Simulation summary

Crystal; Space group; System; Method; Remark; Result; measured
bismuth tellurochloride; P63mc, hexagonal; Sb on the Te site (Sb_Te), +4.5% biaxial strain in the (0001) plane (indexed on the ordered cell), 12.5% Sb doping; DFT-HSE06; -; "theoretical widest gap in the density of states around E_F 0.651 eV; theoretical energy gap between occupied and unoccupied states 0.232 eV; maximum spin magnetic moment on a single atom 0.269 Bohr magnetons"; undoped BiTeCl (polar hexagonal layered, P63mc): band gap 0.7 eV (optical spectroscopy)
Al2InN4Sc; Pmmm, orthorhombic; -; MACE-MPA-0+D3(BJ) (machine-learned potential); -; "G_VRH 142.0 GPa; isotropic Young's modulus in the Voigt–Reuss–Hill (VRH) scheme 357.1 GPa; frequency of the highest optical mode at Γ in the computed cell 699.3 cm^-1; ν_H 0.258; v_L (polycrystal) 8.960 km s⁻¹; transverse sound velocity v_t of the polycrystalline aggregate 5.120 km s⁻¹"; -
BaO8PbS2; Pmc21, orthorhombic; -; DFT-PBE; -; ΔE_f -1.86 eV atom⁻¹; -
Ti2WSi5Ge; C2; -; PET-OMAD-S (machine-learned potential); -; incompressibility 159 GPa; -
magnesium germanium nitride; P3m1, trigonal; -; DFT-PBEsol; -; "unit-cell parameter a 3.213 Å; c-axis lattice parameter 5.383 Å; calculated density 4.311 g/cm3; avg. NN distance r_NN 1.884 Å; shortest interatomic distance 1.774 Å"; MgGeN2 (Pna21): density 4.41 g/cm³ (X-ray density, X-ray powder diffraction)
KBi2; Fd-3m; Sb substituting for Bi, 1 in 16; DFT-r2SCAN; -; "average of the 6 shortest interatomic distances from the doping site 3.324 Å; change in cell volume per atom -0.639 %"; -
In2N5Sc3 (110); I4/mmm, tetragonal; t_film = 6.8 Å; vdW-DF-C09; -; theoretical min. direct gap 0.848 eV; -
AgCu6; C2/m; (001) surface, 17.2 Å film; EAM (force field); -; specific surface energy 1.65 J/m²; -
rhombohedral BiI3; R-3; -; PET-MAD-S 1.6+D3(BJ) (machine-learned potential); -; ΔE_f -0.80 eV atom⁻¹; formation enthalpy -150.6 kJ/mol (trigonal, D0_5 type, 298.15 K)
boron nitride; P-6m2, hexagonal; sheet, 1 layer thick; optB88-vdW; -; electron affinity 1.78 eV; BN (cubic, F-43m): electron affinity -0.3 eV
N5Ti2Zr3 (100); C2/m, monoclinic; t_film = 14.2 Å; DFT-PBEsol; doubtful: it includes the strain energy of another functional's geometry; specific surface energy 1.99 J/m²; -
KMnBi; P4/nmm; neutral Mn vacancy, 24-atom cell, from the pure elements; MACE-MPA-0 (machine-learned potential); -; ΔE_f -0.47 eV; -
WMoN; I-4m2; (100) surface, 8.5 Å film; DFT-r2SCAN; -; vacuum work function 3.95 eV; -
hexagonal GeMnNi (11-20); P63/mmc, hexagonal; t_film = 4.1 Å; SevenNet-0 (machine-learned potential); -; specific surface energy 1.25 J/m²; -
As2Ga3P (11-20); P3m1, trigonal; t_film = 7.9 Å; GLLB-SC; -; theoretical band gap 1.94 eV; -
jacutingaite HgPt2Se3; -; -; DFT (LDA); -; electronic DOS in a window of about ±0.4 eV centered on the Fermi energy 0.185 states/eV per atom; -
AlInO6Sc2; R3, rhombohedral; -; SCAN; -; "theoretical widest gap in the density of states around E_F 4.145 eV; theoretical energy gap between occupied and unoccupied states 4.145 eV"; -
thortveitite-type scandium disilicate; -; Sn on the Sc site (Sn_Sc), substitution level 1/10; MACE-MPA-0 (machine-learned potential); -; substitutional energy 5.76 eV; -
Ni5Zr; F-43m, cubic; neutral Zr antisite on the Ni site (Zr_Ni) (16-fold site), 24-atom supercell, Zr-rich conditions; DFT (LDA); -; ΔE_f -1.64 eV; -
M'-yttrium tantalate; P2/c, monoclinic; -; DFT-PBE; -; "unit-cell parameter a 5.148 Å; b 5.539 Å; c-axis lattice parameter 5.335 Å"; a = 5.109, c = 5.296 Å (powder, synchrotron X-ray diffraction, on the paper's own axes)
tungsten dinitride; P-6m2, hexagonal; -; DFT-PBE; -; incompressibility 352 GPa; -
C5GeSi4Sn2; Pm, monoclinic; In on the Sn site (In_Sn) (4-fold site), substitution level 1/4; PET-MAD-S 1.6 (machine-learned potential); -; substitutional energy -0.42 eV; -
CdCl2-type nickel chloride; -; sheet, 1 layer thick; PBE+D3(BJ); -; electron affinity 5.38 eV; -
GeN8Si5; Pm, monoclinic; neutral N monovacancy (V_N) (site 8 of 8), periodic cell with 28 atoms; DFT (LDA); doubtful; maximum spin magnetic moment on a single atom 0.143 Bohr magnetons; -